Simulation summary

ScInAl₂O₆ (scandium indium aluminum oxide) (Cm) / DFT-r2SCAN (remark: without LO-TO splitting) / highest phonon wavenumber at q = 0 (without LO–TO splitting) 805 1/cm
Co2Al5 (P63/mmc), +1.6% biaxial strain in the (11-20) plane / DFT-PBEsol / V/N 13.8 Å^3/atom; vs measured: unstrained Co2Al5 (P63/mmc): volume 13.67 Å³/atom (diffraction)
La₃Fe₂Ge₂ (lanthanum iron germanide) (Immm) / DFT-PBEsol / density of states N(E) averaged over approximately EF ± 0.2 eV 0.885 states/eV per atom / Voigt–Reuss–Hill shear modulus 29.08 GPa / modulus of elasticity (Hill average) 77.75 GPa / VRH Poisson's ratio 0.337 / longitudinal wave speed cL in a polycrystal 4.070 km/s / polycrystalline transverse sound velocity 2.020 km/s
La₃MnAlS₇ (lanthanum manganese aluminum sulfide) (P6₃), spins antiparallel between neighbouring (0001) planes / DFT-HSE06 / computed Eg (direct) 3.130 eV / largest single-site spin moment (m_max) 4.413 μ_B
MnAl₂HfO₆ (manganese aluminum hafnium oxide) (R3) / HISS (remark: not the ground state) / V/N 9.8 Å^3/atom
LiNbCoAl (F-43m) / WC / hole effective mass (harmonic mean over directions) 0.350 mₑ
ZnSiCl6 (R-3) / r²SCAN-L (remark: doubtful) / hole effective mass (harmonic mean over directions) 1.754 mₑ
RaSrSTe (R3m) / DFT-HSE06 / formation energy per atom -2.03 eV per atom
Cr-Ir compound Cr₅Ir (P4/mmm), (001) biaxial strain, ε = +1.5% / AM05 / computed band gap 0.00 eV
PdSn₃P₄ (palladium tin phosphide) (Amm2) / SevenNet-l3i5 (machine-learned potential) / total energy with respect to the I4̄2m-ordered phase -7.387 meV per atom
L10 NiFe (P4/mmm), +2.25% shear, axes [001] and [100] / DFT-r2SCAN / magnetization M 1.76 μ_B/atom; vs measured: unstrained Fe0.5Ni0.5 (alloy, Fm-3m): saturation moment per atom 1.65 μB (magnetisation)
Co₄Ga₃Ge (cobalt gallium germanide) (R3) / optPBE-vdW (remark: doubtful: it includes the strain energy of another functional's geometry) / formation energy per atom -0.17 eV per atom
C5H3IN2O2 (P1), at 4 GPa / rVV10 (remark: doubtful) / hole effective mass (harmonic mean over directions) 1.072 mₑ
ZnTlGaSe2Te2 (C2), on the lattice of ZnInGaSe2Te2 / DFT-PBEsol / Voigt–Reuss–Hill shear modulus 18.06 GPa / modulus of elasticity (Hill average) 46.30 GPa / VRH Poisson's ratio 0.282 / longitudinal wave speed cL in a polycrystal 3.075 km/s / polycrystalline transverse sound velocity 1.696 km/s
GeAs2Te4 (R-3m), R-3m order with 20% unlike pairs / MACE-MPA-0 (machine-learned potential) (remark: doubtful: it includes the strain energy of another functional's geometry) / energy per atom referenced to the R3̄m-ordered phase with 40% unlike pairs 4.508 meV per atom
LiLu2NbO6 (P21/c), -1.6% biaxial strain in the (010) plane / DFT-HSE06 / a 5.171 Å / cell parameter along the b axis 5.560 Å / c lattice constant 9.283 Å / calculated density 7.925 g/cm3 / mean NN distance 2.017 Å / shortest Lu nearest-neighbour distance 2.162 Å
Ba₂SrGaO (barium strontium gallium oxide) (P4/mmm) / DFT-r2SCAN / V/N 30.3 Å^3/atom
MgAg₂GeTe₄ (P1) / DFT-HSE06 / V/N 32.1 Å^3/atom
Pd-Cu-Sn compound Pd₂CuSn (P4/mmm) / DFT-PBEsol / V/N 15.1 Å^3/atom
Ba-Pt-Ag compound Ba₄PtAg (C2/m) / r²SCAN+rVV10 / formation energy per atom -0.38 eV per atom
Ca-Mg-Ga-Al compound CaMgGa₂Al (I4̄m2) / MACE-MPA-0 (machine-learned potential) / Voigt–Reuss–Hill shear modulus 28.92 GPa / modulus of elasticity (Hill average) 72.48 GPa / elastic tensor component C11 79.99 GPa / elastic tensor component C12 30.99 GPa / elastic tensor component C13 31.80 GPa / elastic tensor component C33 92.29 GPa
FeCoNi2 (Imm2) / PET-OMat-S (machine-learned potential) (remark: without LO-TO splitting) / highest phonon wavenumber at q = 0 (without LO–TO splitting) 295 1/cm
elemental fluorine (R3̄m), external pressure of 8 GPa / rVV10 (remark: doubtful: two programs disagree under rVV10) / V/N 10.4 Å^3/atom
AsAlNSb (P3m1), lattice fixed to that of InAlNSb / DFT-PBEsol / computed band gap 0.00 eV